Calculated properties

HISS predicts that NiCuAl2 (space group R3m) (remark: doubtful) has a ⟨vF⟩ of 8.402 10⁵ m/s.
revTPSS predicts that ScLa (space group P4/nmm) (remark: doubtful) has a ⟨vF⟩ of 2.070 10⁵ m/s.
LDA (VWN) gives BaLa2Cd (space group P4mm) (remark: doubtful) a ⟨vF⟩ of 2.423 10⁵ m/s.
r2SCAN+SOC gives CaGe (space group Cmcm) (remark: doubtful) a ⟨vF⟩ of 3.949 10⁵ m/s.
r²SCAN predicts that L10 NiFe (space group P4/mmm) (remark: doubtful) has a ⟨vF⟩ of 4.902 10⁵ m/s.
BEEF-vdW predicts that Au2AgZn (space group Pm) (remark: doubtful) has a ⟨vF⟩ of 10.28 10⁵ m/s.
WC predicts that AuCu3-type lanthanum tristannide has a ⟨vF⟩ of 6.292 10⁵ m/s.
r2SCAN+rVV10 gives CuSi (space group Immm) (at 10 gigapascals) (remark: doubtful) a ⟨vF⟩ of 8.403 10⁵ m/s.
r2SCAN+SOC predicts that anti-CdI2-type tantalum hemicarbide (ε_biax = +1.6% in the (11-20) plane) (remark: doubtful) has a ⟨vF⟩ of 3.678 10⁵ m/s.
r2SCAN+rVV10 predicts that V (space group Im-3m) (-0.75% uniaxial strain along [111]) has a ⟨vF⟩ of 4.151 10⁵ m/s, a directionally averaged bare plasma frequency of 8.253 eV, a basal-plane Drude plasma energy ħω_p of 8.252 eV, a Drude plasma energy ħω_p along the c axis of 8.255 eV, a direction-averaged ρλ of 3.514 10⁻¹⁶ Ω m² and an in-plane ρλ product of 3.505 10⁻¹⁶ Ω m². Measurements on unstrained V (Im-3m) find a plasma energy of 5.16 eV (Drude fit by eye to infrared optical constants) and a plasma energy of 4.9 eV (295 K, Drude fit).
WC gives CuAl (space group Pmmm) (at the lattice parameters of PtAl) (remark: doubtful) a ⟨vF⟩ of 8.739 10⁵ m/s.
HSE06 gives Sn2AsSe (space group R-3m) (at the lattice parameters of Sn2AsTe) (remark: doubtful) a ⟨vF⟩ of 6.703 10⁵ m/s.
WC gives InBi (space group P4/nmm) (+2.25% shear strain between [100] and [001]) a ⟨vF⟩ of 6.465 10⁵ m/s.
PBEsol predicts that NiAu3 (space group I4/mmm) (remark: doubtful) has a ⟨vF⟩ of 5.551 10⁵ m/s.
TPSS predicts that MoGeO2 (space group C2/m) has a ⟨vF⟩ of 6.232 10⁵ m/s.
rMS-RPBEl gives Ba2SrNa (space group F-43m) (at the lattice parameters of Ba2SrCa) (remark: doubtful) a ⟨vF⟩ of 2.463 10⁵ m/s.
PBEsol predicts that PtRh (space group P4/mmm) (remark: doubtful) has a ⟨vF⟩ of 3.973 10⁵ m/s.
HSE06 predicts that Ti3Au (space group I4/mmm) (remark: doubtful) has a ⟨vF⟩ of 2.476 10⁵ m/s.
HSE06 gives ordered In0.5Ga0.5 (space group P4/mmm) (remark: doubtful) a ⟨vF⟩ of 17.05 10⁵ m/s.
PBEsol predicts that 1T-palladium diselenide (remark: doubtful) has a ⟨vF⟩ of 5.803 10⁵ m/s.
LDA gives CaMgAg (space group I4mm) a ⟨vF⟩ of 5.624 10⁵ m/s.
HSE06 gives SrZrPd2 (space group P4/mmm) (biaxially strained by -1.5% in the (001) plane, cell otherwise fixed) (remark: doubtful) a ⟨vF⟩ of 4.889 10⁵ m/s.
PBEsol gives CaPtAs (space group P-6m2) (remark: doubtful) a ⟨vF⟩ of 6.259 10⁵ m/s.
LDA gives NiAs-type scandium monotelluride (ε_biax = -2% in the (11-20) plane) (remark: doubtful) a ⟨vF⟩ of 3.156 10⁵ m/s.
HISS+SOC predicts that Mg2AuRh (space group P4/mmm) (remark: doubtful) has a ⟨vF⟩ of 7.617 10⁵ m/s.
optB88-vdW predicts that AgAl3 (space group Pmmm) (remark: doubtful) has a ⟨vF⟩ of 11.75 10⁵ m/s.
r²SCAN gives Pd2AgZn (space group P4/mmm) (remark: doubtful) a ⟨vF⟩ of 10.24 10⁵ m/s.
LDA predicts that Hf2TiRh (space group P4/mmm) (remark: doubtful) has a ⟨vF⟩ of 2.672 10⁵ m/s.
HSE06 predicts that Pd2CuIn (space group P4/mmm) (at the lattice parameters of Ag2CuIn) (remark: doubtful) has a ⟨vF⟩ of 7.358 10⁵ m/s.
HSE06 predicts that W2RuNi (space group Pmm2) (uniaxially strained by +2% along [001]) has a ⟨vF⟩ of 4.249 10⁵ m/s, an E_strained − E_unstrained of 6.297 meV/atom and a longitudinal stress in uniaxial tension (+) or compression (−) of 7.240 GPa.
LDA predicts that HfIrRh2 (space group P4/mmm) has a ⟨vF⟩ of 4.402 10⁵ m/s.
HSE06 gives PtRhIn2 (space group P4/mmm) (remark: doubtful) a ⟨vF⟩ of 8.954 10⁵ m/s.